Lattice constant a: theory against experiment

C4H8I4Sn (P-421c)
- calculated, HSE06+D3: 9.501 Å
- calculated, r2SCAN+D3(BJ): 9.316 Å
- experiment: 9.402 Å (298 K, diffraction)

GdCu2Ge2 (I4/mmm)
- calculated, PBEsol: 4.03 Å
- experiment: 4.059 Å (single crystal, single-crystal X-ray diffraction)
- experiment: 4.057 Å (CeAl2Ga2 type)

Ba2Mn3Sb2O2 (I4/mmm)
- calculated, PBEsol: 4.051 Å
- experiment: 4.367 Å

InGaS3 (P61)
- calculated, HSE06: 6.789 Å
- calculated, r2SCAN: 6.769 Å
- experiment: 6.631 Å (single crystal, 100 K, single-crystal X-ray diffraction)
- experiment: 6.6 Å (hexagonal, single crystal, 100 K, single-crystal X-ray diffraction)